Within revPBE+D3(BJ), rhombohedral zinc germanium dinitride (space group R-3m) (remark: doubtful: it includes the strain energy of another functional's geometry) is found to have a formation energy from the elements of 0.11 eV/atom. Within rev-vdW-DF2, monoclinic AlB2N3 (space group C2/m) is found to have a lattice parameter along the a axis of 13.73 Å, a lattice parameter b of 2.663 Å, a unit-cell edge length c of 7.768 Å, a ρ_calc of 2.486 g/cm³, an average nearest-neighbor distance of 1.496 Å and a ∠(a, c) of the conventional cell of 121.5 deg. TiVGeSi3 (space group C2) (-1.2% uniaxial strain along [100]) was studied in PBE, where its longest center-to-vertex distance in the Ti coordination polyhedron equals 2.809 Å and its strain averaged over the two transverse directions equals 0.197 %. Within LAK, Sn2CS (space group P63/mmc) (remark: doubtful) is found to have a density of states within about 0.2 eV of the Fermi energy of 0.288 states/eV per atom. zinc blende gallium(III) phosphide (biaxially strained by +1% in the (110) plane) was studied in GW (G0W0 from PBE), where its computed lowest direct bandgap equals 2.569 eV. Experimentally, unstrained GaP (zincblende, F-43m) has a smallest direct gap of 2.78 eV (300 K, at zone centre). Within MACE-MPA-0 (machine-learned potential), BaTiSe3 (space group Amm2) is found to have a Voigt–Reuss–Hill shear modulus of 12.05 GPa and a VRH Young's modulus of 32.73 GPa. Within HSE06, CuAu-ordered Ga2AsP (space group P-4m2) is found to have a computed E_gap of 1.81 eV. Experiment gives Ga2AsP (alloy, F-43m) a band gap of 2.0 eV (300 K). Cd2SSe (space group C2/m) (+1.5% biaxial strain in the (100) plane) was studied in PET-OMat-S (machine-learned potential), where its V/N equals 22.8 Å3/atom. monoclinic Mo4S5Se3 (space group Pm) (biaxially strained by -2.4% in the (001) plane) was studied in PBE+D3(BJ), where its energy relative to the unstrained structure equals 18.16 meV per atom and its mean in-plane stress (negative in compression) equals -6.706 GPa. Within PBE, CrP (space group P63/mmc) (started as NiAs type) is found to have a density of states within about 0.2 eV of the Fermi energy of 0.603 states/eV per atom and a ⟨vF⟩ of 3.553 10⁵ m/s. trigonal In3AlP3As (space group P3m1) was studied in PBEsol, where its CBM effective mass equals 0.07 m₀. Within LDA, monoclinic GeSiN2O (space group P2_1) (biaxially strained by -1.2% in the (001) plane) is found to have a CBM effective mass of 0.44 m₀. Within revTPSS, trigonal InGaAs2 (space group P3m1) (biaxially strained by -1.5% in the (0001) plane) is found to have a V/N of 25.1 Å3/atom. rhombohedral LaPt2Si (space group R-3m) (+2% [11-20] uniaxial strain, lateral dimensions fixed) was studied in PBEsol, where its density of states within about 0.2 eV of the Fermi energy equals 0.445 states/eV per atom, its ⟨vF⟩ equals 6.305 10⁵ m/s, its energy relative to the unstrained structure equals 4.690 meV per atom and its uniaxial stress σ (positive in tension) equals 3.897 GPa. Within TASK, SnPbSeTe (space group Pmn21) (at 1.5 GPa) is found to have a CBM effective mass of 0.22 m₀. rhombohedral WSTe (space group R3m) was studied in r2SCAN+rVV10 (remark: doubtful: it includes the strain energy of another functional's geometry), where its formation energy from the elements equals -0.45 eV/atom.